DFT results

According to r2SCAN+U, Al2GaCoO6 [R3] (no spin) has a V/N of 8.8 Å^3/atom.
According to r2SCAN+U, CaMnC2O6 [R-3] has a V/N of 11.2 Å^3/atom.
According to PBE, hexagonal CrRbCl3 has a V/N of 27.3 Å^3/atom.
At the r2SCAN+rVV10 level, PtAgRb2I6 [P2_1/c] (no spin) shows a V/N of 36.1 Å^3/atom.
According to r2SCAN+rVV10, PbTl2Pd [I4/mcm] has a V/N of 24.9 Å^3/atom.
At the PBE level, Ir5Er2B2 [R-3m] shows a V/N of 15.0 Å^3/atom.
At the PBE level, NiMnGe [P-62m] shows a V/N of 13.2 Å^3/atom.
According to r2SCAN+U, Nb2Ni4O9 [C2/c] has a V/N of 10.6 Å^3/atom. As measured, Nb2Ni4O9 (Pbcn) has a volume of 10.57 Å³/atom (diffraction).
At the r2SCAN level, LiIrGa2 [Fm-3m] shows a V/N of 13.7 Å^3/atom. Experiment gives it a volume of 13.53 Å³/atom (diffraction).
According to r2SCAN+rVV10, Sr(OH)2·H2O [Cm] has a V/N of 10.2 Å^3/atom.
According to r2SCAN+U, K2MnO3 [Cmcm] has a V/N of 15.2 Å^3/atom.
According to r2SCAN, antiperovskite CuCo3N has a V/N of 10.3 Å^3/atom.